First-principles data

NaLi₃C₂O₆ (#12) (at 12 GPa) was studied in HSE06@PBE, where its theoretical smallest direct gap equals 6.610 eV. MgTe (#225) was studied in HSE06@PBE, where its theoretical smallest direct gap equals 2.930 eV. As measured, MgTe (F-43m) has a band gap of 3.67 eV (2 K).